NbMo₄ [I4/m] / SevenNet-0 (machine-learned potential) / K0: 231 GPa
BaCa₂Mg [P4mm] / PBEsol / K0: 17 GPa
ordered Hg₀.₇₅Zn₀.₂₅Se₀.₂₅S₀.₂₅Te₀.₅ [P3m1], m/n superlattice, m = 1, n = 1 / WC / K0: 49 GPa
SrCaMgH₆ [P3m1], m/n superlattice, m = 1, n = 1 / PET-OMat-S (machine-learned potential) / K0: 48 GPa
ordered ScCu₂Al₁.₅Ga₁.₅ [P6/mmm], m/n superlattice, m = 1, n = 1 / PET-OMAD-S (machine-learned potential) / K0: 100 GPa
Cr3Mo3Ge2 [R32], 1 + 1 superlattice / SevenNet-0 (machine-learned potential) / K0: 232 GPa
HfNb₂N [P4/nmm] / PET-OMAD-S (machine-learned potential) / K0: 181 GPa
Co₄Pd [Immm] / MACE-MPA-0 (machine-learned potential) / K0: 182 GPa
Zr₂Ir₃Ni₃ [Pmmm] / MACE-MPA-0 (machine-learned potential) / K0: 216 GPa
LaCuSi [P6₃/mmc] / r²SCAN / K0: 87 GPa
MoCoRhAl3 [P4/mmm], 1 + 1 superlattice / SevenNet-l3i5 (machine-learned potential) (remark: doubtful: it relaxed to a cell whose proportions differ from the given one's by over 8%) / K0: 187 GPa
MgHfZr [P2/m], m/n superlattice, m = 1, n = 1 / PET-MAD-S 1.6 (machine-learned potential) / K0: 64 GPa
Co₄CuAg [P4/nmm], m/n superlattice, m = 2, n = 2 / SevenNet-0 (machine-learned potential) (remark: doubtful: it relaxed to a cell whose proportions differ from the given one's by over 8%) / K0: 158 GPa
body-centered cubic molybdenum / EAM (force field) / K0: 261 GPa [measured: bulk modulus = 272 GPa (body-centred cubic, XRD in diamond-anvil cell)]
LaYMgGa [P4mm] / PET-OMat-S (machine-learned potential) / K0: 42 GPa
Zr₃CuAuIn [Pmma], m/n superlattice, m = 2, n = 2 / PET-MAD-S 1.6 (machine-learned potential) / K0: 99 GPa